{"compound": "MoIr", "space_group": "R-3m, #166", "system": "neutral Ir vacancy (VIr), cell size N_atoms = 32", "method": "DFT-PBE", "density of states within about 0.4 eV of the Fermi level [states/eV per atom]": 0.858}
{"compound": "L12 PtAu3", "system": "neutral native Au interstitial (Au_i), cell size N_atoms = 32", "method": "DFT-r2SCAN", "remark": "doubtful", "density of states within about 0.4 eV of the Fermi level [states/eV per atom]": 0.368}
{"compound": "Ni", "space_group": "Fm-3m, #225", "measured": "ordered moment 0.62 μB (for Ni, neutron scattering)", "method": "DFT-PBE", "density of states within about 0.4 eV of the Fermi level [states/eV per atom]": 1.473, "spin polarisation near the Fermi level [%]": -67.18, "largest spin moment on one atom [μB]": 0.676}
{"compound": "Zn2CdSb2P4", "space_group": "P-42m, #111", "system": "Ga substituting for Cd (GaCd), on 1 of 4 sublattice sites", "method": "DFT-PBE", "density of states within about 0.4 eV of the Fermi level [states/eV per atom]": 0.237}
{"compound": "NiO", "space_group": "I4/mmm", "system": "Fe substituting for Ni, under +2.4% of biaxial strain in the (001) plane, 12.5% Fe", "method": "DFT-PBE", "remark": "not the ground state", "density of states within about 0.4 eV of the Fermi level [states/eV per atom]": 0.661, "spin polarisation near the Fermi level [%]": -43.76, "net spin moment of the cell [μB]": 17.47, "largest spin moment on one atom [μB]": 3.842}
{"compound": "Zr4C3N", "space_group": "R-3m, #166", "system": "neutral antisite N on the C sublattice (NC) (site 1 of 2), cell size N_atoms = 32", "method": "DFT (LDA)", "density of states within about 0.4 eV of the Fermi level [states/eV per atom]": 0.207}
{"compound": "TaNb2N3", "space_group": "P-6m2, #187", "system": "O substituting for N (ON) (next to 6 Nb), dopant: O, 3.7%", "method": "DFT-r2SCAN", "density of states within about 0.4 eV of the Fermi level [states/eV per atom]": 0.062}
{"compound": "Ta3AlC2 MAX phase", "system": "N substituting for C (NC), dopant: N, 25%", "method": "LAK", "density of states within about 0.4 eV of the Fermi level [states/eV per atom]": 0.261}
{"compound": "CuBiOTe", "space_group": "P4/nmm, #129", "method": "PBE+U+D3", "density of states within about 0.4 eV of the Fermi level [states/eV per atom]": 0.087}
{"compound": "Ti5Ge3", "space_group": "P63/mcm, #193", "method": "DFT-PBEsol", "density of states within about 0.4 eV of the Fermi level [states/eV per atom]": 0.778}
{"compound": "MoSi2C3", "space_group": "P3m1, #156", "method": "DFT-PBE", "density of states within about 0.4 eV of the Fermi level [states/eV per atom]": 0.339}
{"compound": "Co3PdGeSi3", "space_group": "R3, #146", "system": "Pb substituting for Ge (PbGe), on 1 of 4 sublattice sites", "method": "DFT-PBEsol", "density of states within about 0.4 eV of the Fermi level [states/eV per atom]": 0.383}
{"compound": "Hf2Nb4B5", "space_group": "C2", "method": "DFT-PBE", "density of states within about 0.4 eV of the Fermi level [states/eV per atom]": 0.370}
{"compound": "ordered Zr0.5Ti0.5N", "space_group": "R-3m, #166", "system": "neutral antisite Zr on the Ti sublattice (ZrTi), cell size N_atoms = 32", "method": "DFT-PBE", "density of states within about 0.4 eV of the Fermi level [states/eV per atom]": 0.370}
{"compound": "ordered NiSi0.25Ge0.75", "space_group": "Pm, #6", "system": "Al substituting for Ge (AlGe) (site 3 of 3), dopant: Al, 16.7%", "method": "DFT-PBEsol", "density of states within about 0.4 eV of the Fermi level [states/eV per atom]": 0.304}
{"compound": "PtPdGe2", "space_group": "Pmn21", "system": "neutral Pd vacancy, 32-atom cell", "method": "DFT-r2SCAN", "density of states within about 0.4 eV of the Fermi level [states/eV per atom]": 0.294}